Formula	Symmetry	System	Theory	Remark	Result	measured
Cu2 Mo1 Pt3	P4/mmm, no. 123	-	r²SCAN+SOC	doubtful: it includes the strain energy of another functional's geometry	energy of formation -0.2 eV per atom	-
Ir7 Rh2 (11-20)	P-31m, no. 162	d_slab = 9.4 Å	vdW-DF2	doubtful: it includes the strain energy of another functional's geometry	surface energy 2.1 J/m²	-
Mn1 Ni3 (0001)	P6_3/mmc, no. 194	d_slab = 4.0 Å	PBEsol+SOC	-	work function 4.8 eV	-
Mn3 Ru1 S6	R-3, no. 148	Zn-on-Mn substitution (site 1 of 2), substituted fraction x = 1/9	PET-OMat-S (machine-learned potential)	not the ground state	substitution energy 0.7 eV	-
Ag1 Ga2 Sc4 Zn1	R-3m, no. 166	neutral Ga vacancy, calculated in a cell of 32 atoms	r²SCAN	-	density of states within about 0.4 eV of the Fermi level 0.753 states/eV per atom	-
As2 Be1 K4	R-3m, no. 166	Te-on-As substitution, substituted fraction x = 1/8	r²SCAN	-	substitution energy 0.1 eV	-
La16 Mg9 Y2	Cm, no. 8	widely separated impurity pair	HSE06	doubtful: it includes the strain energy of another functional's geometry	interaction energy of the pair (negative for attraction) -0.043 eV	-
Ca4 Pd1 Pt2	R-3m, no. 166	-	r²SCAN	-	lattice constant a 4.922 Å; lattice constant c 24.02 Å; density 6.494 g/cm³; mean distance to the nearest neighbour 3.004 Å; shortest distance between two atoms 2.996 Å	-
C1 N2 Ti1 Zr2	P3m1, no. 156	Ta-on-Zr substitution (next to 3 C and 3 N), substituted fraction x = 1/8	vdW-DF-cx	doubtful: it includes the strain energy of another functional's geometry	substitution energy 1.0 eV	-
As3 Ga2 In1 (100)	C2, no. 5	d_slab = 6.1 Å	HSE06	-	electron affinity 4.3 eV	-
Ta4VPd	Amm2	-	MACE-MPA-0 (machine-learned potential)	-	bulk modulus 196 GPa	-
Pd3 S2	R32, no. 155	-	PET-MAD-S 1.6 (machine-learned potential)	-	volume 17 Å³ per atom	-
Ba1 O8 P2 Si1	C2/m, no. 12	Ge-on-Si substitution, substituted fraction x = 1/4	PBEsol	-	substitution energy 3.2 eV	-
Cr3 Ti2 W1	P4/mmm, no. 123	-	MACE-MPA-0 (machine-learned potential)	-	shear modulus (Hill average) 56.36 GPa; Young's modulus (Hill average) 154.1 GPa; elastic constant C11 345.4 GPa; elastic constant C12 128.8 GPa; elastic constant C13 117.3 GPa; elastic constant C33 318.7 GPa	-
Ge2 Lu1 O7 Y1	C2, no. 5	-	HSE06	-	lattice constant a 6.923 Å; lattice constant b 9.090 Å; lattice constant c 4.954 Å	-
LaAgPb	P63mc	-	r²SCAN+SOC	-	density of states within about 0.2 eV of the Fermi level 0.176 states/eV per atom	-
double perovskite Sm2MnNiO6	-	-	SCAN+rVV10	-	largest spin moment on one atom 4.950 μB	-
B6 Ca1 Cr2	Immm, no. 71	Mo-on-Cr substitution, substituted fraction x = 1/6	HSE06	-	density of states within about 0.4 eV of the Fermi level 0.309 states/eV per atom	-
LaYSi2	Amm2	-	HSE06	-	energy of formation -0.8 eV per atom	-
Co1 Ni2 Pd1 (11-20)	R3m, no. 160	d_slab = 7.7 Å	HSE06	doubtful: the run may have ended in a false, metastable or unconverged electronic or spin state	work function 4.3 eV	-
Al1 Co2 Ti1	P4/mmm, no. 123	-	WC	-	density of states within about 0.4 eV of the Fermi level 0.682 states/eV per atom; spin polarisation near the Fermi level 19.42 %; largest spin moment on one atom 0.452 μB	Al1 Co2 Ti1 (Fm-3m): ordered moment 0.35 μB (for Co)
Se1 Ti3 (110)	I-4, no. 82	d_slab = 14.2 Å	LDA	doubtful: it includes the strain energy of another functional's geometry	surface energy 1.7 J/m²	-
Ta8Rh	I4/mmm	-	PET-OMat-S (machine-learned potential)	-	lowest optical phonon at the zone centre (negative if imaginary) 87.46 cm⁻¹	-
Nb1 Si8 Ti6 Zr1	P2/m, no. 10	neutral Ti vacancy (site 4 of 4), calculated in a cell of 32 atoms	TM	-	density of states within about 0.4 eV of the Fermi level 0.606 states/eV per atom	-
Ag1 As2 Pd1 Sr1	P4/nmm, no. 129	-	r²SCAN	-	density of states within about 0.2 eV of the Fermi level 0.270 states/eV per atom	-
AuSnSb2	Cmmm	(100) surface, 11.8 Å film	WC	doubtful: it includes the strain energy of another functional's geometry	surface energy 0.3 J/m²	-
Mo1 Nb2 Ta1 W2 (010)	Amm2, no. 38	d_slab = 4.5 Å	PBEsol	-	surface energy 3.0 J/m²	-
In4PAs3	R-3m	(11-20) surface, 9.9 Å film	r²SCAN	-	density of states within about 0.2 eV of the Fermi level 0.376 states/eV per atom	-
Ca1 Cr1 F5	C2/c, no. 15	-	MN15	-	largest spin moment on one atom 2.903 μB	-
TaNb2SiC4	P3m1	neutral Ta vacancy, 32-atom cell	r²SCAN	-	mean outward shift of the defect site's first shell of neighbours 0.086 Å; largest shift of a host atom 0.125 Å	-
orthorhombic perovskite ZnGeO3	-	Ag-on-Zn substitution, substituted fraction x = 1/8	HSE06	doubtful: it includes the strain energy of another functional's geometry	substitution energy 4.3 eV	-
Al2 Mo1 O6 (100)	P4_2/mnm, no. 136	d_slab = 4.5 Å	HSE06	-	calculated smallest direct gap 3.253 eV	-